Calculated properties

1. SnZrS$_{2}$Se$_{2}$ (P2/m, No. 10): rev-vdW-DF2 lowest optical phonon at the zone centre (negative if imaginary) 34.25 cm⁻¹
2. SnTe, 2D sheet: DFT-LDA formation energy -0.12 eV per atom
3. BaSrTi$_{2}$O$_{6}$ (P4/mmm, No. 123): GLLB-SC (remark: doubtful) hole mass (harmonic mean over directions) 1.391 m_e
4. PbI$_{2}$, 2D sheet: r²SCAN ionization energy 6.69 eV
5. B6As5N (P31m): MACE-MPA-0+D3(BJ) (machine-learned potential) formation energy -0.01 eV per atom
6. Sn$_{3}$Te$_{2}$ (P2$_{1}$/m, No. 11): RPBE density of states within about 0.2 eV of the Fermi level 0.339 states/eV per atom
7. TiSeTe, 2D sheet: r²SCAN (remark: doubtful) work function 4.95 eV
8. Cs$_{2}$SnCl$_{6}$ (Fm$\bar{3}$m, No. 225), under 1 GPa: CHGNet 0.3.0 (machine-learned potential) (remark: without LO-TO splitting) highest zone-center phonon 292 cm⁻¹; vs observed: Cs2SnCl6 (vacancy-ordered double perovskite, Fm-3m) at ambient pressure: highest zone-centre phonon = 308 cm⁻¹ (powder, Raman spectroscopy)
9. BaPbZr$_{2}$O$_{6}$ (Pmm2, No. 25), uniaxially strained by +0.5% along [001]: PET-OMat-S (machine-learned potential) energy relative to the unstrained cell 0.198 meV/atom, uniaxial stress, positive in tension 0.824 GPa
10. Pd3Ni3GeSi2 (P-6), +1.5% biaxial strain in the (0001) plane, other dimensions held: GGA-PBEsol density of states within about 0.2 eV of the Fermi level 0.279 states/eV per atom
11. IrCu (Cmmm): PET-OMat-S (machine-learned potential) volume 13.7 Å³ per atom
12. BN, 2D sheet: DFT-LDA ionization energy 6.09 eV
13. Ge$_{3}$C (P3m1, No. 156): GFN1-xTB (tight binding) density of states within about 0.2 eV of the Fermi level 0.144 states/eV per atom, shear modulus (Hill average) 31.02 GPa, Young's modulus (Hill average) 83.90 GPa, elastic constant C11 128.5 GPa, elastic constant C12 83.03 GPa, elastic constant C13 57.18 GPa
14. Ba$_{2}$ZrTiO$_{6}$ (P4mm, No. 99): GGA-PBEsol lowest optical phonon at the zone centre (negative if imaginary) 86.93 cm⁻¹, mean electronic relative permittivity 5.367, long-wavelength refractive index (mean over directions) 2.317, birefringence (extraordinary less ordinary index) -0.087
15. Ti$_{3}$ZrO$_{8}$ (P$\bar{4}$m2, No. 115): GW (G0W0@PBE) calculated band gap 3.75 eV
16. CoNiAl$_{2}$ (Fm$\bar{3}$m, No. 225): EAM (force field) shear modulus (Hill average) 27.00 GPa, Young's modulus (Hill average) 75.21 GPa, elastic constant C11 123.2 GPa, elastic constant C12 113.4 GPa, elastic constant C44 68.30 GPa, Poisson's ratio (Hill average) 0.393
17. Mg$_{2}$SnBr$_{6}$, 2D sheet: PET-OMAD-S (machine-learned potential) formation energy -1.37 eV per atom
18. NbRu2Al (Fm-3m): rSCAN volume 14.6 Å³ per atom; vs observed: volume = 14.43 Å³/atom (diffraction)
19. TiSTe, sheet, +1.5% uniaxial strain in its plane, at right angles to a shortest lattice vector: rSCAN density of states within about 0.2 eV of the Fermi level 0.247 states/eV per atom
20. GeSi2N4 (Pm), +1% biaxial strain in the (100) plane: GGA-PBEsol longest distance from Si to its first shell of neighbours 1.781 Å, strain normal to the (100) plane -0.804 %
21. Fe$_{3}$CoSb$_{8}$O$_{16}$ (C222, No. 21): PBE+U lattice constant a 12.28 Å, lattice constant b 12.37 Å, lattice constant c 6.080 Å
22. hexagonal BaCl$_{2}$: GGA-PBEsol (remark: without LO-TO splitting) highest zone-center phonon 221 cm⁻¹
23. YBr (P$\bar{3}$m1, No. 164), in the YI lattice: r²SCAN+D3(BJ) elastic constant C44 1.74 GPa
24. Sb$_{2}$SeTe$_{2}$, 2D sheet: GGA-PBEsol (remark: doubtful) electron affinity 4.15 eV
25. Al: GGA-PBEsol volume 16.2 Å³ per atom; vs observed: volume = 16.41 Å³/atom (diffraction)
26. Rh$_{3}$Ge (Pm$\bar{3}$m, No. 221): revTPSS density of states within about 0.2 eV of the Fermi level 1.201 states/eV per atom, mean Fermi velocity 2.379 10⁵ m/s
27. Al$_{3}$P$_{2}$As (Cm, No. 8), in the Ga$_{3}$P$_{2}$As lattice: GGA-PBEsol hole mass (harmonic mean over directions) 0.413 m_e
28. MgCu2-type ZrZn$_{2}$, uniaxially strained by -3% along [001]: GGA-PBEsol density 7.781 g/cm³, mean distance to the nearest neighbour 2.676 Å, shortest distance from Zr to its first shell of neighbours 2.944 Å, longest distance from Zr to its first shell of neighbours 3.135 Å; vs observed: unstrained ZrZn2 (cubic, Fd-3m): density = 7.16 g/cm³
29. ferroelectric LiTaO$_{3}$ (R3c, No. 161): GGA-PBE (remark: doubtful) electron effective mass 1.01 electron masses
30. rock-salt InN, +2.25% [110]/[001] shear strain: PET-OMat-S (machine-learned potential) energy relative to the unstrained cell 2.492 meV/atom, shear stress 2.671 GPa
31. LiScS$_{2}$ (P3m1, No. 156), +0.5% (0001) biaxial strain: PBE+D3(BJ) energy relative to the unstrained cell 0.204 meV/atom, mean in-plane stress, positive in tension 0.407 GPa
32. rutile CoF$_{2}$, -1.6% (001) biaxial strain: SevenNet-l3i5 (machine-learned potential) volume 12.0 Å³ per atom; vs observed: unstrained CoF2 (P42/mnm): volume = 11.68 Å³/atom (293 K, diffraction)